Computed values

* Zn2Si2As3P (C2): HSE06 hybrid DFT volume 21 Å³/atom
* CrFe$_{3}$Zn$_{2}$O$_{8}$ (R$\bar{3}$m, rhombohedral): r2SCAN+U volume 11 Å³/atom
* Co8Ge (I4/mmm): r2SCAN meta-GGA volume 11 Å³/atom
* In$_{3}$YN$_{4}$ (Cm, monoclinic): r2SCAN meta-GGA volume 16 Å³/atom
* SrFe$_{2}$P$_{4}$O$_{14}$ (P$\bar{1}$, triclinic): r2SCAN+U volume 12 Å³/atom [measured: volume 12.15 Å³/atom (298 K, diffraction)]
* RbOH (P2$_{1}$/m, monoclinic): r2SCAN meta-GGA volume 17 Å³/atom
* 1T-ZrTe$_{2}$ (P$\bar{3}$m1, trigonal): r2SCAN+rVV10 volume 31 Å³/atom
* minyulite (KAl$_{2}$(PO$_{4}$)$_{2}$F·4H$_{2}$O): r2SCAN+rVV10 volume 9 Å³/atom [measured: volume 9.66 Å³/atom (diffraction)]
* Li$_{3}$Cr$_{2}$P$_{2}$O$_{8}$F$_{2}$ (P$\bar{1}$, triclinic): r2SCAN+U volume 11 Å³/atom
* orthorhombic VLaO$_{3}$: r2SCAN meta-GGA volume 12 Å³/atom [measured: volume 12.08 Å³/atom (diffraction)]
* AlFe (P4/mmm, tetragonal): r2SCAN meta-GGA volume 13 Å³/atom [measured: AlFe (Pm-3m): volume 12.32 Å³/atom (diffraction)]
* TeBr$_{2}$ (P1, triclinic): rev-vdW-DF2 volume 33 Å³/atom
* Cd$_{2}$As$_{2}$O$_{7}$ (C2/c, monoclinic): HSE06 hybrid DFT volume 14 Å³/atom [measured: Cd2As2O7 (C2/m): volume 13.55 Å³/atom (293 K, diffraction)]
* IrZrAs (Pnma, orthorhombic): r2SCAN meta-GGA volume 17 Å³/atom
* NiCa$_{2}$Ge$_{2}$ (C2/m, monoclinic): r2SCAN meta-GGA volume 21 Å³/atom
* TiIn$_{2}$O$_{5}$ (Pnma, orthorhombic): r2SCAN meta-GGA volume 12 Å³/atom